Simulation summary

1. CaAl2Te4 (space group Cccm), Ge substituting for Al, 1 in 12: hybrid DFT (HSE06) calculated width of the largest electronic gap close to EF 1.104 eV, calculated gap between the highest occupied and lowest unoccupied levels 0.000 eV
2. K2LiGaAs2(110) (space group Cmce), d_slab = 4.8 Å: DFT (PBEsol) surface energy 0.4 J/m2
3. Mn3Fe2Pd2Ni3 (space group P4mm): PET-OMat-S (machine-learned potential) Voigt–Reuss–Hill shear modulus 60.08 GPa, Hill-averaged Young's modulus 159.1 GPa, c11 228.0 GPa, c12 70.82 GPa, c13 143.0 GPa, c33 202.3 GPa
4. Ta3AlC (space group Cmcm): PET-MAD-S 1.6 (machine-learned potential) Voigt–Reuss–Hill shear modulus 97.79 GPa, Hill-averaged Young's modulus 250.4 GPa, νH 0.281
5. Ca4IrPt(001) (space group C2/c), d_slab = 10.5 Å: DFT (LDA) (remark: doubtful: it includes the strain energy of another functional's geometry) surface energy 1.2 J/m2
6. NaAlH4 (space group I4_1/a): TASK calculated lowest direct band-gap energy E_dir 6.876 eV
7. Sc3RhNi2Sn3(10-10) (space group P-62m), d_slab = 18.8 Å: BEEF-vdW (remark: doubtful: it includes the strain energy of another functional's geometry) surface energy 1.4 J/m2
8. Mg2AgGaSe4 (space group I-42m): r2SCAN+rVV10 ΔHf -1.0 eV atom⁻¹
9. Co2Ni3As2, thin film exposing the (010) face, approximately 11 Å thick, indexed in the ordered unit cell, with Ru on the outermost Co sites: DFT (LDA) workfunction 4.5 eV
10. Mn5FeCo6 (space group Cmmm), (010) surface, 6.0 Å film: DFT (PBEsol) workfunction 4.8 eV
11. CaCu11Si (space group P-1), neutral Si-on-Cu antisite (next to 8 Cu and 2 Si), 26-atom cell, from the pure elements: hybrid DFT (HSE06) (remark: doubtful: it includes the strain energy of another functional's geometry) formation energy 0.2 eV
12. LaPdNiGe2(100) (space group P4/nmm), d_slab = 6.3 Å: optB86b-vdW D(E) averaged from about 0.2 eV below to about 0.2 eV above EF 0.780 states/eV per atom
13. Ga3Al4P6As (space group R3m), Ge_Ga (next to 4 P), substituted fraction x = 1/9: hybrid DFT (HSE06) calculated width of the largest electronic gap close to EF 1.409 eV, calculated gap between the highest occupied and lowest unoccupied levels 0.000 eV
14. La2Ir4Sn3Sb (space group C222), Ba substituting for La, 1 in 6: DFT (r2SCAN) D(E) averaged from about 0.4 eV below to about 0.4 eV above EF 0.462 states/eV per atom
15. body-centered cubic V(111), d_slab = 7.7 Å: r2SCAN-L D(E) averaged from about 0.2 eV below to about 0.2 eV above EF 1.531 states/eV per atom
16. Cd4Zn6SeS3Te6 (space group Cm): hybrid DFT (HSE06) (remark: doubtful: it includes the strain energy of another functional's geometry) mixing energy relative to Cd2Zn3S2Te3 and Cd2Zn3Se2Te3 in the R3m structure -4.840 meV atom⁻¹
17. Hf3O (space group P6322), (11-20) surface, 5.5 Å film: hybrid DFT (HSE06) (remark: doubtful: it includes the strain energy of another functional's geometry) surface energy 2.5 J/m2
18. BaPt4In6 (space group P-6m2), neutral V_In (12-fold site), simulation box of 33 atoms: optB88-vdW D(E) averaged from about 0.4 eV below to about 0.4 eV above EF 0.403 states/eV per atom
19. TeSe (space group P212121), (001) surface, 11.0 Å film: DFT (r2SCAN) (remark: doubtful: it includes the strain energy of another functional's geometry) surface energy 0.0 J/m2
20. Ga7Te10 (space group R32): DFT (r2SCAN) ΔHf -0.4 eV atom⁻¹; vs lab value: formation enthalpy -958 kJ/mol (relying on a tabulated enthalpy of Ga₂Te₃, at 298 K, by the electromotive force method)
21. Ag1 Mn3 N1 (space group P$\bar{4}$m2), neutral N on the Ag site, 30-atom supercell: DFT (PBEsol) D(E) averaged from about 0.4 eV below to about 0.4 eV above EF 0.794 states/eV per atom, DOS spin polarization near EF 2.01 %, total spin magnetic moment of the cell 0.722 μB, largest on-site spin moment 2.760 μB
22. MgCdZn3Te5, thin film exposing the (010) face, approximately 9 Å thick, indexed in the ordered unit cell, with O on the outermost Te sites: DFT (PBEsol) calculated lowest direct band-gap energy E_dir 1.023 eV
23. Zr3VIn2C2(11-20) (space group P3m1), d_slab = 6.5 Å: DFT (r2SCAN) average nearest-neighbor distance 2.300 Å, distance between the top and bottom atomic planes of the slab 5.069 Å, closest atom–atom distance 1.903 Å
24. ScGaAl4N6 (space group P3m1), O_N (site 2 of 6), substituted fraction x = 1/24: B1WC calculated width of the largest electronic gap close to EF 3.076 eV, calculated gap between the highest occupied and lowest unoccupied levels 0.609 eV, total spin magnetic moment of the cell 1 μB, largest on-site spin moment 0.164 μB